First-principles data

| compound | symmetry | system | observed | theory | remark | result |
|---|---|---|---|---|---|---|
| monoclinic Mo2V2S7Se | Pm | - | - | DFT-LDA | doubtful: it includes the strain energy of another functional's geometry | formation energy from the elements -1.04 eV atom⁻¹ |
| orthorhombic HfZr2VO8 | Pmm2 | - | - | GGA-PBE | - | maximum local spin moment 0.878 Bohr magnetons |
| Ni | - | - | bulk modulus = 176 GPa (polycrystal, annealed, commercial purity) | GGA-PBE | - | compression modulus 196 GPa |
| monoclinic Li2IrO3 | C2/m | +3% uniaxial strain along [001] | - | HSE06@PBE | - | net magnetization 0.17 μB/atom |
| CSi9 | R3m | - | - | GGA-PBEsol | - | formation energy from the elements 0.19 eV atom⁻¹ |
| Hf2VN3 | I4/mmm | - | - | GGA-PBE | - | ρ_calc 11.32 g/cm3; mean nearest-neighbour (NN) spacing 2.164 angstrom; cell parameter a 3.139 angstrom; c-axis length 13.40 angstrom; mean distance between the vanadium site and the 6 closest atoms 2.226 angstrom |
| rhombohedral Ge7S3Se4 | R3m | R3m order with 43% unlike pairs | - | GGA-PBEsol | - | ρ_calc 5.248 g/cm3; mean nearest-neighbour (NN) spacing 2.613 angstrom; cell parameter a 3.852 angstrom; c-axis length 67.99 angstrom |
| orthorhombic V2WMoTe8 | Pmm2 | -0.75% biaxial strain in the (010) plane | - | GGA-PBEsol | doubtful | density of states within about 0.4 eV of the Fermi energy 0.540 states/eV per atom |
| MgZnO2 | P-6m2 | - | MgZnO2 (alloy, P63mc): band gap = 4.5 eV (film) | GW (G₀W₀@PBEsol) | - | computed Eg (direct) 3.805 eV |
| Al2PCl2Br | P2/m | +1.5% shear strain between [001] and [010] | - | PBE+D3(BJ) | doubtful: the cell may not be fully relaxed | static dielectric constant 5.7 |
| tetragonal ZrWTe8 | P422 | +1% biaxial strain in the (110) plane | - | GGA-PBEsol | - | strain along the (110) plane normal -0.449 % |
| CrRuCl6 | R3 | - | - | GGA-PBE | - | computed Eg 0.00 eV |
| zincblende AgCl | - | - | - | GGA-PBEsol | - | mean nearest-neighbour (NN) spacing 2.550 angstrom; cell parameter a 5.888 angstrom; mean distance between the silver site and the 4 closest atoms 2.550 angstrom |
| CsBa2PCl2 | P-6m2 | - | - | SevenNet-l3i5 (machine-learned potential) | - | GH 9.33 GPa; Young's modulus (Voigt–Reuss–Hill average) 24.41 GPa; C11 31.59 GPa; C12 15.93 GPa; C13 11.89 GPa; C33 50.15 GPa |
| hexagonal Cu3Sn | P63/mmc | - | - | r2SCAN+rVV10 | - | density of states within about 0.2 eV of the Fermi energy 0.241 states/eV per atom |
| tetragonal Sr2TiRuO6 | P4/mmm | +3% biaxial strain in the (001) plane, other dimensions held | - | GGA-PBE | - | mean nearest-neighbour (NN) spacing 2.152 angstrom; shortest bond length from Ru to its first coordination sphere 1.944 angstrom; distance from ruthenium to the furthest atom in its first coordination sphere 2.063 angstrom |
| orthorhombic Mn3CdO6 | Cmmm | - | - | PBE+U | - | atomic volume 11.4 Å3/atom |
| In2GaBi3S9 | - | sheet | - | GGA-PBEsol | - | thickness excluding van der Waals radii 6.252 angstrom; cell parameter a 6.647 angstrom; mean distance between the bismuth site and the 6 closest atoms 2.808 angstrom |
| FeNi2 | Cmmm | -1.5% biaxial strain in the (100) plane | - | EAM (force field) | - | atomic volume 10.2 Å3/atom |
| rhombohedral InAlO3 | R3c | - | - | MACE-MPA-0 (machine-learned potential) | - | GH 91.25 GPa; Young's modulus (Voigt–Reuss–Hill average) 231.6 GPa; C11 344.3 GPa; C12 148.2 GPa; C13 84.69 GPa; C33 231.5 GPa |
| monoclinic ZrNbRu2Si2 | Pm | at 2 GPa | - | r²SCAN | - | cell parameter a 6.535 angstrom; unit cell dimension b 3.741 angstrom; c-axis length 11.15 angstrom; ρ_calc 8.082 g/cm3; mean nearest-neighbour (NN) spacing 2.532 angstrom; shortest bond length from Nb to its first coordination sphere 2.655 angstrom |
| monoclinic Bi4P3Cl3 | C2/m | -1.5% biaxial strain in the (001) plane | - | PBE+D3(BJ) | - | atomic volume 24.7 Å3/atom |
| zinc-blende GaP | F-43m | - | volume = 20.24 Å³/atom (diffraction) | revPBE | - | atomic volume 21.7 Å3/atom |
| tetragonal AgAl3 | P4/mmm | -1% biaxial strain in the (001) plane | - | PET-OMAD-S (machine-learned potential) | without LO-TO splitting | highest-frequency Γ mode without LO–TO splitting 295 1/cm |
| Pd3Cu | I4/mmm | - | - | GGA-PBEsol | - | minimum optical phonon frequency ω_min at the Γ point (imaginary modes negative) 129.3 1/cm |
| tetragonal GeSb2Te4 | I-4m2 | at 1.5 GPa | - | r²SCAN | - | relative volume change -3.076 % |
| Ta3WSi2 | C2 | - | - | GGA-PBE | - | density of states within about 0.4 eV of the Fermi energy 0.637 states/eV per atom |
| monoclinic Ge3Si3N8 | Pm | +0.8% biaxial strain in the (001) plane | - | r²SCAN | - | atomic volume 11.5 Å3/atom |
| RuCo7 | P4/mmm | - | - | vdW-DF-C09 | - | net magnetization 1.10 μB/atom |
| hexagonal CdIn | P-6m2 | - | - | GGA-PBE | without LO-TO splitting | highest-frequency Γ mode without LO–TO splitting 99 1/cm |
| MnRhPdSn | F-43m | at 15 GPa | - | GGA-PBEsol | - | atomic volume 14.3 Å3/atom |
| orthorhombic Mg2Zn3O5 | Imm2 | -1.5% uniaxial strain along [100] | - | GGA-PBE | doubtful | hole effective mass mh* harmonically averaged over directions 0.767 m_0 |